{"formula": "SrZn5", "sg": "#191", "measured": "SrZn5 (Pnma): volume = 19.59 Å³/atom (diffraction)", "xc": "AM05", "volume per atom [Å^3/atom]": 17.8}
{"formula": "Ca3Zn3Bi2SbH3", "sg": "R3", "xc": "r2SCAN", "density [g cm⁻³]": 5.843, "⟨dNN⟩ [Å]": 2.131, "length of lattice vector a [Å]": 7.603, "c-axis length [Å]": 14.63, "avg. distance from Sb to its 3 NNs [Å]": 2.617, "avg. distance from Bi to its 3 NNs [Å]": 2.695}
{"formula": "NbMoN", "sg": "#31", "xc": "PBEsol", "ΔEf [eV/atom]": -0.72}
{"formula": "CaTiGa", "sg": "#129", "case": "on the lattice of CaScGa", "xc": "HSE12s+SOC", "calculated electronic band gap [eV]": 0.00}
{"formula": "Ba2ZnO3", "sg": "#15", "xc": "DD-RSH-CAM", "calculated electronic band gap [eV]": 5.76}
{"formula": "CaTiIr2Ge", "sg": "#119", "xc": "HSE06", "calculated electronic band gap [eV]": 0.00}
{"formula": "trigonal barium disilicide", "sg": "#164", "case": "-1.5% biaxial strain in the (10-10) plane", "xc": "PBEsol", "density of electronic states g(E) within roughly 0.2 eV on either side of the Fermi level [states/eV per atom]": 0.386, "average Fermi velocity [10⁵ m/s]": 5.838, "elastic strain energy [meV per atom]": 3.898, "mean in-plane stress σ∥ (positive = tensile) [GPa]": -1.764}
{"formula": "ordered Mg0.5Zn0.5Te", "sg": "#26", "xc": "rMS-RPBEl", "remark": "doubtful: the cell isn't fully relaxed", "volume per atom [Å^3/atom]": 31.9}
{"formula": "Cs2K2ZnBi2", "sg": "#166", "xc": "SevenNet-0 (machine-learned potential)", "volume per atom [Å^3/atom]": 53.3}
{"formula": "Zr3Ge2Sn", "sg": "#156", "xc": "mBEEF", "density of electronic states g(E) within roughly 0.4 eV on either side of the Fermi level [states/eV per atom]": 0.656}
{"formula": "LaCoAl5", "sg": "P4/mmm", "case": "at 1.5 GPa", "xc": "HSE06", "calculated electronic band gap [eV]": 0.00}
{"formula": "SrYAgS2Se", "sg": "#63", "xc": "r2SCAN+rVV10+SOC", "volume per atom [Å^3/atom]": 23.9}
{"formula": "TiNbGaAl", "sg": "#47", "xc": "HSE06", "remark": "doubtful: the k-mesh, or the interpolation on it, may be too coarse", "density of electronic states g(E) within roughly 0.2 eV on either side of the Fermi level [states/eV per atom]": 0.396}
{"formula": "cadmium(II) oxide", "sg": "#221", "measured": "CdO (Fm-3m): optical gap = 2.3 eV (undoped)", "xc": "v2-sregTM", "calculated electronic band gap [eV]": 0.00}
{"formula": "FrRb2Ag3As2", "sg": "R-3m", "xc": "HSE06", "calculated smallest direct gap [eV]": 1.964}
{"formula": "RbAgS", "sg": "#187", "xc": "PBEsol", "GH [GPa]": 19.33, "polycrystalline Young's modulus (Hill) [GPa]": 49.39, "single-crystal elastic constant C11 [GPa]": 89.97, "single-crystal elastic constant C12 [GPa]": 44.79, "single-crystal elastic constant C13 [GPa]": 13.58}
{"formula": "ordered In0.75Ga0.25Se0.75S0.25", "sg": "#160", "case": "at 1 GPa", "xc": "r2SCAN+D3(BJ)", "ΔV/V [%]": -3.290}
{"formula": "Cr3N", "sg": "#182", "case": "-3% biaxial strain in the (0001) plane", "xc": "r2SCAN", "lattice strain perpendicular to the (0001) planes [%]": 2.910}
{"formula": "YNi2In", "sg": "P63/mmc", "xc": "OFR2", "density of electronic states g(E) within roughly 0.2 eV on either side of the Fermi level [states/eV per atom]": 0.703}
{"formula": "ordered Rb0.5K0.5Se3At", "sg": "#146", "xc": "PET-MAD-S 1.6 (machine-learned potential)", "single-crystal elastic constant C11 [GPa]": 12.40, "single-crystal elastic constant C12 [GPa]": 13.92, "single-crystal elastic constant C13 [GPa]": 4.52, "single-crystal elastic constant C33 [GPa]": 5.44, "single-crystal elastic constant C44 [GPa]": 0.92}
{"formula": "3R-tungsten disulphide", "case": "-2.4% uniaxial strain along [1-100]", "xc": "optB88-vdW", "minimum optical phonon frequency ω_min at the Γ point (imaginary modes negative) [1/cm]": 289.4}
{"formula": "CaSWO6", "sg": "#143", "xc": "SevenNet-0 (machine-learned potential)", "volume per atom [Å^3/atom]": 14.4}
{"formula": "TaW3Mo4", "sg": "#47", "xc": "HSE06", "K0 [GPa]": 295}
{"formula": "MgSnP2O8", "sg": "#12", "xc": "r2SCAN", "minimum optical phonon frequency ω_min at the Γ point (imaginary modes negative) [1/cm]": 153.6, "average electronic part of the relative permittivity": 2.887, "static refractive index n(0) averaged over directions": 1.699}
{"formula": "NaSrInF6", "sg": "#149", "case": "at 7.5 GPa", "xc": "LDA", "calculated smallest direct gap [eV]": 5.729}
{"formula": "PtAu", "sg": "P4/nmm", "xc": "SG4", "ΔEf [eV/atom]": 0.03}
{"formula": "GaAlO3", "sg": "#155", "xc": "r2SCAN", "minimum optical phonon frequency ω_min at the Γ point (imaginary modes negative) [1/cm]": 198.2, "average lattice thermal conductivity at 300 K [W/(m K)]": 14.70, "κL perpendicular to c at 300 K [W/(m K)]": 14.10, "c-axis lattice thermal conductivity at 300 K [W/(m K)]": 15.90, "orientation-averaged phonon thermal conductivity at 300 K for isotopically pure material [W/(m K)]": 14.80}
{"formula": "MgRhPdGa", "sg": "#216", "xc": "HSE06", "calculated electronic band gap [eV]": 0.00}
{"formula": "Ir3NiSi2", "sg": "#115", "xc": "HSE06", "density of electronic states g(E) within roughly 0.2 eV on either side of the Fermi level [states/eV per atom]": 0.381, "GH [GPa]": 77.60, "polycrystalline Young's modulus (Hill) [GPa]": 211.2, "single-crystal elastic constant C11 [GPa]": 334.4, "single-crystal elastic constant C12 [GPa]": 271.9, "single-crystal elastic constant C13 [GPa]": 148.4}
{"formula": "cubic calcium fluoride", "case": "+0.75% uniaxial strain along [110]", "measured": "unstrained CaF2 (fluorite, Fm-3m): highest zone-centre phonon = 320 cm⁻¹ (Raman spectroscopy)", "xc": "r2SCAN", "remark": "without LO-TO splitting", "highest phonon wavenumber at q = 0 (without LO–TO splitting) [1/cm]": 329}
{"formula": "Al6AsP2Sb3", "sg": "C2/m", "xc": "PET-OMAD-S (machine-learned potential)", "remark": "without LO-TO splitting", "highest phonon wavenumber at q = 0 (without LO–TO splitting) [1/cm]": 302}
{"formula": "Ti7InN2", "sg": "#225", "xc": "r2SCAN", "density [g cm⁻³]": 5.463, "⟨dNN⟩ [Å]": 2.259, "length of lattice vector a [Å]": 8.345, "avg. NN distance at the In site (12 neighbors) [Å]": 2.950}